Computed values

With r²SCAN+D4, we obtain for yttrium bromide (space group P6<sub>3</sub>/mmc) a heat of formation of -2.02 eV atom⁻¹. In the lab, YBr3 (R-3) shows a formation enthalpy of -2.191 eV/atom (298 K, solution calorimetry in 4 N HX).
Calculations on TlAlF4 (space group I-42m) with DFT (PBE) yield a heat of formation of -2.93 eV atom⁻¹.
With r²SCAN+rVV10, we obtain for V<sub>3</sub>Ba<sub>2</sub>O<sub>9</sub> (space group P2<sub>1</sub>) a heat of formation of -3.00 eV atom⁻¹.
Calculations on h-yttrium orthoferrite (space group P6<sub>3</sub>/mmc) with r²SCAN+U yield a heat of formation of -2.83 eV atom⁻¹.
With r²SCAN+rVV10, we obtain for ScMn<sub>2</sub>SbO<sub>6</sub> (space group P2<sub>1</sub>/c) a heat of formation of -2.36 eV atom⁻¹.
Calculations on FeLi<sub>2</sub>TeO<sub>6</sub> (space group Pc) with r2SCAN meta-GGA yield a heat of formation of -1.59 eV atom⁻¹.
Calculations on zirconium dichloride (space group P6<sub>3</sub>/mmc) with DFT (PBE) yield a heat of formation of -1.72 eV atom⁻¹. When ZrCl2 (phase not stated) is measured, the formation enthalpy is -502 kJ/mol (298.15 K).
With r²SCAN+rVV10, we obtain for potassium bisulfate (space group P2<sub>1</sub>2<sub>1</sub>2<sub>1</sub>) a heat of formation of -1.69 eV atom⁻¹. Measurements on KHSO4 (mercallite, Pbca) find a formation enthalpy of -277.4 kcal/mol.
Calculations on BeTi<sub>3</sub>BO (space group Cmcm) with DFT (PBE) yield a heat of formation of -1.20 eV atom⁻¹.
With DFT (PBE), we obtain for Pt<sub>5</sub>Ta<sub>4</sub>Si<sub>3</sub> (space group Pm) a heat of formation of -0.65 eV atom⁻¹.
With r2SCAN meta-GGA, we obtain for AgCsSiAs<sub>2</sub> (space group Cccm) a heat of formation of -0.37 eV atom⁻¹.
With r2SCAN meta-GGA, we obtain for Li4N2(CN2) (space group P4/mmm) a heat of formation of -0.54 eV atom⁻¹.
Calculations on SnF4 (space group Fdd2) with r²SCAN+rVV10 yield a heat of formation of -2.63 eV atom⁻¹. Experimentally, SnF4 (I4/mmm) has a formation enthalpy of -1188 kJ/mol, or -2.463 eV/atom (298.15 K).
With r2SCAN meta-GGA, we obtain for Mg<sub>2</sub>Li<sub>2</sub>GeO<sub>5</sub> (space group P2<sub>1</sub>) a heat of formation of -2.44 eV atom⁻¹.
Calculations on Ca<sub>2</sub>Si<sub>5</sub>N<sub>8</sub> (space group Cc) with HSE06 hybrid DFT yield a heat of formation of -1.29 eV atom⁻¹.
With r2SCAN meta-GGA, we obtain for AgNaS (space group P4<sub>2</sub>22) a heat of formation of -0.74 eV atom⁻¹.
Calculations on RuCsAs (space group P4/nmm) with r²SCAN+rVV10 yield a heat of formation of -0.45 eV atom⁻¹.
Calculations on YBiSe3 (space group Cmc21) with DFT-LDA yield a heat of formation of -1.08 eV atom⁻¹.
With DFT (PBE), we obtain for MoYB<sub>3</sub> (space group Cmcm) a heat of formation of -0.45 eV atom⁻¹.
With r2SCAN meta-GGA, we obtain for Mn<sub>2</sub>Ca<sub>3</sub>Na<sub>5</sub>Se<sub>10</sub> (space group C2/m) a heat of formation of -1.32 eV atom⁻¹.
With r²SCAN+U, we obtain for WCrSr<sub>2</sub>O<sub>6</sub> double perovskite (space group I4/m) a heat of formation of -2.79 eV atom⁻¹.
Calculations on TiTlF<sub>5</sub> (space group Imma) with r2SCAN meta-GGA yield a heat of formation of -3.24 eV atom⁻¹.
Calculations on chromium(II) selenide (space group P4/nmm) with DFT-LDA yield a heat of formation of -0.30 eV atom⁻¹.
Calculations on MnCa<sub>3</sub>Li<sub>5</sub>N<sub>6</sub> (space group P2<sub>1</sub>/m) with r2SCAN meta-GGA yield a heat of formation of -0.77 eV atom⁻¹.
Calculations on RuAl<sub>2</sub>LiO<sub>6</sub> (space group R3) with r2SCAN meta-GGA yield a heat of formation of -2.35 eV atom⁻¹.
With DFT (PBE), we obtain for Cs<sub>5</sub>Cl<sub>4</sub> (space group C2/m) a heat of formation of -1.75 eV atom⁻¹.
Calculations on cubic perovskite rubidium magnesium fluoride (space group Pm-3m) with HSE06 hybrid DFT yield a heat of formation of -3.37 eV atom⁻¹.
With r2SCAN meta-GGA, we obtain for lithium borohydride (space group Pmn2<sub>1</sub>) a heat of formation of -0.36 eV atom⁻¹. Experimentally, LiBH4 (Pnma) has a formation enthalpy of -45.6 kcal/mol (298 K).
Calculations on Rb2KGaF6 (space group Fm-3m) with DFT-LDA yield a heat of formation of -3.02 eV atom⁻¹.
With r²SCAN+rVV10, we obtain for CdCuCsTe<sub>2</sub> (space group Cmme) a heat of formation of -0.62 eV atom⁻¹.
With r2SCAN meta-GGA, we obtain for Os<sub>6</sub>Re (space group Pnma) a heat of formation of -0.05 eV atom⁻¹.
With r2SCAN meta-GGA, we obtain for Ba2CdUO6 (space group Fm-3m) a heat of formation of -2.95 eV atom⁻¹.